Simulation summary

With r2SCAN+U+rVV10, we obtain for Tl2MnBr2Cl2 (space group C2/m) a magnetization M of 0.0 Bohr magnetons per atom.
Calculations on AgCu2O2(SO4)2 (space group C2/m) with r²SCAN yield a magnetization M of 0.1 Bohr magnetons per atom.
Calculations on Sc3MoO6 (space group R-3) with r2SCAN+U yield a magnetization M of 0.0 Bohr magnetons per atom.
With r²SCAN, we obtain for perovskite YTiO3 (space group Pnma) a magnetization M of 0.2 Bohr magnetons per atom. Experimentally, it has a net moment of 0.168 μB/atom (in a field of 7 T along the easy axis, at 5 K, by SQUID magnetometry, on a single crystal).
Calculations on CeYC2Cl2 (space group Cm) with r2SCAN+rVV10 yield a magnetization M of 0.1 Bohr magnetons per atom.
With r2SCAN+U, we obtain for SrVSi2O7 (space group Cmcm) a magnetization M of 0.0 Bohr magnetons per atom.
Calculations on NiTi3S6 (space group R-3) with r²SCAN yield a magnetization M of 0.0 Bohr magnetons per atom.
With r²SCAN, we obtain for CuCo3(PO4)4 (space group Pm) a magnetization M of 0.0 Bohr magnetons per atom.
Calculations on BaScGe (space group P4/nmm) with r2SCAN+rVV10 yield a magnetization M of 0.3 Bohr magnetons per atom.
With r²SCAN, we obtain for tetragonal diiron boride a magnetization M of 1.5 Bohr magnetons per atom. When it is measured, the saturation moment per atom is 1.28 μB (Al2Cu type, bulk magnetic measurements).
Calculations on Sr2Mn3As2O2 (space group I4/mmm) with r²SCAN yield a magnetization M of 0.0 Bohr magnetons per atom.